Simulation summary

Within DFT-HSE06, Cs2SiP2 (space group Ibam) is found to have a theoretical band gap of 2.03 eV. Within DFT-HSE06, Ba6Y2Ga4O15 (space group #13) is found to have a theoretical band gap of 5.38 eV. Within evGW0, SiAs4Se8 (space group F-43m) is found to have a theoretical band gap of 1.14 eV. Within HSE06+D3, SrCu2GeS4 (space group #121) is found to have a theoretical band gap of 1.75 eV. In the lab, SrCu2GeS4 (trigonal) shows a band gap of 2.8 eV. CsSbTe2 (space group #166) was studied in G0W0 with spin-orbit coupling, where its theoretical band gap equals 1.12 eV. Within DFT-r2SCAN, MgPd14Pt (space group #123) is found to have a theoretical band gap of 0.00 eV. Within DFT-HSE06, Hf12Sn3OsO32 (space group #5) is found to have a theoretical band gap of 2.12 eV. Sb2TeS2 (space group #160) was studied in DFT-HSE06, where its theoretical band gap equals 0.92 eV. AgCuMgSnTe4 (space group #82) was studied in DFT-HSE06, where its theoretical band gap equals 0.87 eV. indium antimonide-I was studied in DFT-HSE06 (remark: without spin-orbit coupling), where its theoretical band gap equals 0.26 eV. Experiment gives InSb (F-43m) a band gap of 0.17 eV (zincblende, 300 K). Within TASK, B-type yttrium oxide is found to have a theoretical band gap of 5.60 eV. Experiment gives Y2O3 (cubic, Ia-3) a band gap of 5.6 eV. AgZn2O(BO3) (space group #14) was studied in DFT-HSE06, where its theoretical band gap equals 2.67 eV. YCuTe2 (space group #10) was studied in DFT-r2SCAN, where its theoretical band gap equals 0.44 eV. Measurements on YCuTe2 (low-temperature trigonal, P-3m1) find a band gap of 0.6 eV (ceramic). Within DFT-HSE06, Tl2Mo2TeO9 (space group #15) is found to have a theoretical band gap of 3.31 eV. BiSbTe3 (space group #10) was studied in DFT-HSE06, where its theoretical band gap equals 0.64 eV. RuPb (space group #198) was studied in DFT-HSE06, where its theoretical band gap equals 0.30 eV. Within HSE06+D3, ZnPSeS2 (space group C2/m) is found to have a theoretical band gap of 2.91 eV. Within DFT-HSE06, Cs2SiS3 (space group #12) is found to have a theoretical band gap of 4.07 eV. Pr2PtZn (space group P21/m) was studied in DFT-r2SCAN (remark: 4f levels left out), where its theoretical band gap equals 0.00 eV. Within DFT-HSE06, Ga2GeTe (space group #115) is found to have a theoretical band gap of 0.95 eV. Within DFT-HSE06, KTi3NbO9 (space group Pmn21) is found to have a theoretical band gap of 4.16 eV. Be8Cd8Si16BiAs31 (space group #1) was studied in r²SCANh, where its theoretical band gap equals 1.76 eV. Within DFT-HSE06, OsSbTe (space group #14) is found to have a theoretical band gap of 1.68 eV. GeSiTe3 (space group #2) was studied in G0W0 with spin-orbit coupling, where its theoretical band gap equals 1.77 eV. NaSr4B3N6 (space group Im-3m) was studied in DFT-HSE06, where its theoretical band gap equals 3.11 eV. Within DFT-HSE06, SrBi2O4 (space group #12) is found to have a theoretical band gap of 3.73 eV. TlSrPS4 (space group #62) was studied in DFT-HSE06, where its theoretical band gap equals 2.99 eV. Within DFT-HSE06, Pb31CrSe32 (space group #42) is found to have a theoretical band gap of 0.66 eV. Within DFT-HSE06, ordered NaIn0.5Al0.5S2 (space group #82) is found to have a theoretical band gap of 3.77 eV. Within DFT-HSE06, HgIn4Te3 (space group #164) is found to have a theoretical band gap of 0.00 eV. Within DFT-r2SCAN, OsIrAl2 (space group #225) is found to have a theoretical band gap of 0.00 eV. Within HSE06+D3, BeAl2SiN4 (space group #7) is found to have a theoretical band gap of 6.42 eV.